Within DFT-r2SCAN, the (421) tetragonal Mn$_{6}$RhRu surface in P4/mmm, tetragonal is found to have a surface energy σ of 2.1 J/m^2.

orthorhombic C$_{4}$NiTh$_{6}$ in Cmcm, orthorhombic was studied in DFT-r2SCAN, where its phonon-limited resistivity at 300 K along the most conductive direction (r2SCAN) equals 76.63 uOhm cm.

Within DFT-r2SCAN, the (100) tetragonal Ga$_{2}$PSb surface in P$\bar{4}$m2, tetragonal is found to have a surface energy σ of 0.6 J/m^2.

Within HSE06, with r²SCAN's spin-orbit correction, rhombohedral BaGa$_{2}$I$_{6}$ in R3, rhombohedral (wavelength: 400, thickness: 2000, diameter: 80, bias: 5, gap: HSE06, bands: semilocal) is found to have a calculated band gap energy E$_{g}$ of the photodiode material of 3.35 eV.

Within DFT-r2SCAN, triclinic Al$_{2}$Au$_{3}$Cu$_{4}$ in P$\bar{1}$, triclinic is found to have a current spin polarization (I$_{maj}$ − I$_{min}$)/(I$_{maj}$ + I$_{min}$) of 0.00 %, a smallest principal plasma frequency of 6.27 eV, a largest plasma energy ħω_p along any direction of 7.46 eV, a ρ × λ of 10.3 10⁻¹⁶ Ω m², a ρλ along the best axis of 9.0 10⁻¹⁶ Ω m² and a product of bulk resistivity and mean free path along the least favourable axis of 12.2 10⁻¹⁶ Ω m².

Within DFT-r2SCAN, the (110) sulvanite Cu$_{3}$NbTe$_{4}$ surface in P$\bar{4}$3m, cubic is found to have a surface energy σ of 0.5 J/m^2.

L12 Fe$_{3}$Ga in Pm$\bar{3}$m, cubic was studied in DFT-r2SCAN, where its V/N equals 12 Å3/atom. Measurements on it find a volume of 12.67 Å³/atom (diffraction).

Within DFT-PBEsol, rhombohedral Pd$_{3}$Se$_{2}$ in R32, rhombohedral is found to have a ρ$_{ph}$(300 K) along the most conductive axis of 22.17 uOhm cm, a resistivity anisotropy ρ$_{max}$/ρ$_{min}$ of 1.03, a resistivity due to phonon scattering at 77 K, calculated with Ziman's formula of 3.70 uOhm cm, a temperature coefficient of resistivity (TCR) due to electron-phonon scattering at 300 K of 0.359 % per K, an electron mean free time in the Drude model at 300 K of 18.8 fs and a PBEsol plasma energy of 3.40 eV.